Computed values

We ran r2SCAN on hydrogen in an interstitial position in Al1 Fe14 Ge1 in Cmmm and found that its binding energy of an extra hydrogen atom to the host lattice is -0.06 eV and its relaxation volume of one H interstitial is 2.0 Å^3. When As4 Cd1 Ga2 Sn1 in I-42m is calculated with r2SCAN, the formation enthalpy is -0.30 eV/atom. When the (0001) face of Pd20 Sb7 in R-3 is calculated with r2SCAN+rVV10, the work function is 4.73 eV. When the (121) surface of CaPd5P2 in Immm is calculated with r2SCAN, the work function is 4.43 eV. We ran r2SCAN+rVV10 on the (121) face of orthorhombic LaInO3 in Pnma and found that its IP is 6.05 eV. We ran r2SCAN on a native phosphorus interstitial in Ca1 Cu4 P2 in P42/mnm and found that its binding energy of an extra phosphorus atom to the host lattice is -1.76 eV, its relaxation volume of one P interstitial is 31.6 Å^3 and its ΔM_tot of the cell on adding one P atom is 0.00 Bohr magnetons. When Ag1 B1 O4 Zn2 in I-42m is calculated with r2SCAN, the modulus of rigidity (G) is 49 GPa and the Young's modulus is 133 GPa. When Ga2 In1 Te3 in C2/m is calculated with HSE06, the formation enthalpy is -0.45 eV/atom. When the (130) face of Ba1 Cu1 S3 Y1 in Cmcm is calculated with RPBE (remark: on (130), C next to Cu, O to S and Y), the RPBE activation energy for CO2* dissociation is 2.84 eV, the Ea(CO2(g) dissociative adsorption, RPBE) is 2.67 eV and the DFT-RPBE transition state energy for dissociative chemisorption of CO2 is 2.67 eV. When C2 Cr2 V1 in Cmcm is calculated with r2SCAN, the atomic volume is 9.6 Å3/atom. Experiment gives it a volume of 9.27 Å³/atom (diffraction). We ran r2SCAN on the (10-11) face of Co4 Ga3 Ge1 in R3 and found that its surface energy is 1.56 J m-2. We ran r2SCAN on rhombohedral Al4C3 (spin-paired calculation) and found that its D_calc is 2.98 g cm⁻³ and its cohesion energy is 5.54 eV/atom. Measurements on Al4C3 (hexagonal, R-3m) find a density of 2.99 g/cm³. When BiB3O6 in Pca21 is calculated with r2SCAN, the self-trapped hole level depth is 2.11 eV, the EST(h⁺) is 0.57 eV and the O-site self-trapped hole (STH) level above the valence band edge is 2.11 eV. When monoclinic Ga2O3 is calculated with r2SCAN for the defects, against the other code's G0W0 band edges, the E_CBM(G0W0) − EF at the n-type doping limit is -0.74 eV. We ran PBEsol on the (120) face of perovskite CaNbO3 and found that its work function is 2.93 eV. We ran HSE06+D3 on As1 O1 Y1 Zn1 in P4/nmm and found that its theoretical minimum direct energy gap is 1.84 eV, its theoretical band-gap energy (incl. SOC) is 1.74 eV, its D_calc is 6.20 g cm⁻³ and its energy relative to competing phases is -49 meV atom⁻¹. As measured, it has a band gap of 1.9 eV (optical). We ran r2SCAN on KCuTe in P63/mmc and found that its bulk modulus is 33 GPa. When phosphorus-site zirconium in Cu2 P7 in C2/m is calculated with the study of a defect (r2SCAN, against HSE06's band edges), the ΔEf of the defect at midgap under optimal growth conditions for its formation is 2.56 eV. When O6 Sc3 Y1 in Ia-3 is calculated with r2SCAN, the formation enthalpy is -3.83 eV/atom. We ran r2SCAN+rVV10 on Pd2 Sb1 Te1 in P-6m2 and found that its atomic volume is 21.0 Å3/atom. We ran r2SCAN on perovskite GdInO3 and found that its formation enthalpy is -2.77 eV/atom. When Mg9 Sr1 Zn2 in I41/amd is calculated with RPBE, the Ead of H using RPBE is -0.25 eV. When Ag16Zn8SbSi7O32 in P1 is calculated with r2SCANh, the atomic volume is 13.2 Å3/atom. When Mg2BN2Br in C2/c is calculated with r2SCAN, the bulk modulus is 75 GPa.